[MACE-MPA-0 (machine-learned potential)] tetragonal Mn2FeNi (space group P4/mmm): E_form = 0.03 eV per atom
[SevenNet-l3i5+D3(BJ) (machine-learned potential)] rhombohedral Y2O3 (space group R-3c): volume per atom = 14.7 Å3/atom [experimental value: Y2O3 (Ia-3): volume 14.81 Å³/atom (diffraction)]